ordered Cd<sub>0.5</sub>Zn<sub>0.5</sub>S<sub>0.5</sub>Se<sub>0.5</sub> (No. 160), +0.5% (0001) biaxial strain | DFT-PBEsol (remark: without LO-TO splitting) | top zone-centre optical mode 274 cm-1
PbCl2, sheet, +0.5% uniaxial strain along a shortest lattice vector | DFT-PBEsol | calculated smallest direct gap 3.582 eV
Ta<sub>2</sub>NbN<sub>3</sub> (No. 44), Imm2 ordering, 50% unlike pairs | PET-OMAD-S (machine-learned potential) | enthalpy of formation -1.36 eV per atom
CrBr<sub>2</sub> (chromous bromide) (No. 2), (001) in-plane biaxial strain of +1%, no out-of-plane cell relaxation | DFT (LDA) | calculated band gap E<sub>g</sub> 0.21 eV
ordered Hf<sub>0.25</sub>Zr<sub>0.75</sub>O<sub>2</sub> (No. 47) | optB86b-vdW (remark: doubtful) | harmonic average of the effective mass of holes over crystal directions 0.716 m₀
ordered W<sub>0.5</sub>Mo<sub>0.5</sub>O<sub>3</sub> (No. 38), pressurized to 4.5 GPa | HSE06@PBE | calculated band gap E<sub>g</sub> 2.92 eV
ScInO<sub>3</sub> (No. 148), +1% (0001) biaxial strain | DFT-PBEsol | calculated band gap E<sub>g</sub> 2.89 eV
LaBiAl<sub>2</sub>O<sub>6</sub> (No. 164) | DFT-PBE | lattice parameter a 3.656 Å | cell length c 11.66 Å | theoretical density 6.125 g/cm³ | avg. NN distance r<sub>NN</sub> 1.977 Å
ordered NbAs<sub>0.5</sub>P<sub>0.5</sub> (No. 44), [100] axis strained uniaxially by -1% | MACE-MPA-0 (machine-learned potential) (remark: without LO-TO splitting) | top zone-centre optical mode 295 cm-1
SnSi2C3 (P3m1), -3% biaxial strain in the (0001) plane, other dimensions held | PBEsol0 | calculated band gap E<sub>g</sub> 1.38 eV
4H-carborundum, -3% uniaxial deformation along [0001], cell otherwise fixed | DFT-PBEsol | min. optical phonon freq. at Γ (imag. as negative) 188.2 cm-1 | orientationally averaged electronic relative permittivity ε<sub>r</sub>,∞ 7.087; vs experiment: unstrained SiC (4-layer polytype, P63mc): electronic permittivity 6.78 (along c, fit to measured refractive indices)
Mn<sub>3</sub>Co<sub>2</sub>Ni (No. 123) | DFT-PBE | cell volume per atom 11.9 Å³/atom
TaVN<sub>2</sub> (No. 174), [1-100] axis strained uniaxially by +1.5% | DFT-r2SCAN | cell volume per atom 10.4 Å³/atom
HgP4 (P41212) | PET-OMat-S (machine-learned potential) | min. optical phonon freq. at Γ (imag. as negative) -42.37 cm-1
GeSiO4 (Cmmm), on the lattice of SnSiO4 | HSE03 | calculated band gap E<sub>g</sub> 2.68 eV
ordered BeSe<sub>0.75</sub>S<sub>0.25</sub> (No. 215), -1% (111) biaxial strain | PET-OMat-S (machine-learned potential) | strain energy per atom 2.015 meV/atom | average in-plane stress (tensile positive) -1.986 GPa
ordered In<sub>0.5</sub>Ga<sub>0.5</sub>P<sub>0.5</sub>Sb<sub>0.5</sub> (No. 25) | PBE+D3(BJ) | G<sub>VRH</sub> 29.37 GPa | modulus of elasticity (Hill average) 75.12 GPa | ν (Hill average) 0.279 | Vickers hardness (empirical model) 4.435 GPa | polycrystalline longitudinal elastic wave velocity v<sub>l</sub> 4.320 km/s | v<sub>t</sub> (polycrystal) 2.392 km/s
SnZnSeTe (No. 6) | DFT-PBE | cell volume per atom 31.0 Å³/atom
Pd2CoNiSn2Si2 (Pm), on the lattice of Pd2CoNiGe2Si2 | DFT-PBEsol | electronic DOS in a window of about ±0.2 eV centered on the Fermi energy 0.238 states/eV per atom
ZrSe<sub>2</sub> (zirconium(IV) selenide) (No. 141) | r2SCAN+D3(BJ) | bulk modulus 51 GPa
MgSnO<sub>2</sub> (No. 99) | GW (G0W0@PBE) | calculated band gap E<sub>g</sub> 2.65 eV
ordered Ta<sub>0.125</sub>Nb<sub>0.875</sub>P (No. 42) | DFT-PBEsol | enthalpy of formation -1.08 eV per atom
L12 FeNi<sub>3</sub> (No. 221) | DFT-PBEsol | electronic DOS in a window of about ±0.2 eV centered on the Fermi energy 0.757 states/eV per atom | spin polarization around the Fermi energy -58.88 % | maximum spin magnetic moment on a single atom 2.828 Bohr magnetons; vs experiment: ordered moment 2.97 μB (for Fe, neutron diffraction)
ordered Sn<sub>0.25</sub>Ge<sub>0.75</sub>Te<sub>0.25</sub>Se<sub>0.75</sub> (No. 6), +2.4% (001) biaxial strain | rVV10 | lattice parameter a 4.671 Å | unit-cell edge length b 4.203 Å | cell length c 11.50 Å | theoretical density 5.156 g/cm³ | avg. NN distance r<sub>NN</sub> 2.671 Å | minimum first-shell distance around Te 2.829 Å